DFT results

Ti2MnRu (Fm-3m)
functional: PET-OMat-S (machine-learned potential)
lowest optical phonon at the zone centre (negative if imaginary): 216.3 cm⁻¹

V4SnN2O (P-6m2)
functional: HSE12s
density of states within about 0.2 eV of the Fermi level: 0.569 states/eV per atom

ZnTi5 (P-6m2)
functional: HSEsol
density of states within about 0.2 eV of the Fermi level: 0.489 states/eV per atom

RaMgSbH (P3m1)
functional: DFT (PBEsol)
lowest optical phonon at the zone centre (negative if imaginary): 80.84 cm⁻¹
mean electronic relative permittivity: 9.221
long-wavelength refractive index (mean over directions): 3.037

Sn2GeSi (R3m)
functional: optB86b-vdW
remark: doubtful: it includes the strain energy of another functional's geometry
formation energy: 0.12 eV per atom

GeSi7 (P-4m2), -4.5% uniaxial strain along [001]
functional: hybrid DFT (HSE06)
calculated band gap: 0.44 eV

ZnHgC4N4Se3S (P1)
functional: DFT (r2SCAN)
formation energy: 0.13 eV per atom

2H-silicon carbide, +6.75% shear, axes [11-20] and [1-100]
functional: DFT (r2SCAN)
energy relative to the unstrained cell: 31.34 meV/atom
shear stress: 14.37 GPa

InSnSb (F-43m)
functional: MS-B86bl
volume: 32.0 Å³ per atom

Mg3ZnSi2S8 (R-3m)
functional: PET-OMat-S (machine-learned potential)
bulk modulus: 78 GPa

ScTi2N (Cmmm)
functional: hybrid DFT (HSE06)
calculated band gap: 0.00 eV

cristobalite-type aluminum phosphate (I-4)
functional: DFT (PBEsol)
volume: 15.8 Å³ per atom
lab value: AlPO4 (P3121): volume = 12.89 Å³/atom (diffraction)

Yb2ScInO (P4/mmm)
functional: DFT (PBEsol)
volume: 19.6 Å³ per atom

Zr4Sn2CN (P-3m1)
functional: DFT (PBEsol)
bulk modulus: 146 GPa

MgSiPSb (I2_12_12_1), using the MgSiPAs cell parameters
functional: DFT (r2SCAN)
remark: without LO-TO splitting
highest zone-center phonon: 513 cm⁻¹

CuAu-type InGaP2, +0.5% uniaxial deformation along [001]
functional: DFT (r2SCAN)
lattice constant a: 3.995 Å
lattice constant c: 5.742 Å
density: 4.467 g/cm³
mean distance to the nearest neighbour: 2.426 Å
shortest distance from Ga to its first shell of neighbours: 2.391 Å
longest distance from Ga to its first shell of neighbours: 2.391 Å

Ti4Ru3Cu (Pmmm)
functional: DFT (PBEsol)
elastic Debye temperature: 415.5 K

Ba2Te2SeS (P1), +1.2% biaxial strain in the (001) plane
functional: DFT (PBEsol)
energy relative to the unstrained cell: 1.585 meV/atom
mean in-plane stress, positive in tension: 0.615 GPa

Cd3ZnTe4 (Pm)
functional: PET-OMAD-S+D3(BJ) (machine-learned potential)
shear modulus (Hill average): 14.57 GPa
Young's modulus (Hill average): 39.60 GPa
Poisson's ratio (Hill average): 0.359
longitudinal speed of sound in a polycrystal: 3.311 km/s
transverse speed of sound in a polycrystal: 1.553 km/s
elastic Debye temperature: 165.0 K

Mg2SnSiN4 (I-42m), -3% uniaxial deformation along [100]
functional: DFT (PBEsol)
volume: 12.0 Å³ per atom

ZnIn2Te2Se2 (C2)
functional: hybrid DFT (HSE06)
density: 5.382 g/cm³
mean distance to the nearest neighbour: 2.589 Å
lattice constant a: 8.393 Å
lattice constant b: 12.01 Å
lattice constant c: 6.032 Å
β of the conventional cell: 134.0 °

cinnabar-type mercury telluride, -2% (11-20) biaxial strain
functional: DFT (r2SCAN)
remark: without LO-TO splitting
highest zone-center phonon: 176 cm⁻¹
lab value: HgTe (zinc blende, F-43m): highest zone-centre phonon = 116 cm⁻¹ (film, 1.5 K, resonant Raman scattering)

Sr2Ca4TeS5 (C2)
functional: rev-vdW-DF2
remark: doubtful: it includes the strain energy of another functional's geometry
formation energy: -2.23 eV per atom

dititanium nitride (P-3m1)
functional: HSE12s
calculated band gap: 0.00 eV